First-principles data

| Formula | Space group | Case | Method | Calculated smallest direct gap [eV] | observed |
|---|---|---|---|---|---|
| ScAl4N5 | I-4m2 | -2.25% uniaxial strain along [100] | hybrid DFT (HSE06) | 3.719 | Al0.8Sc0.2N (alloy, P63mc): band gap 5.0 eV (film, absorption edge from spectroscopic ellipsometry) |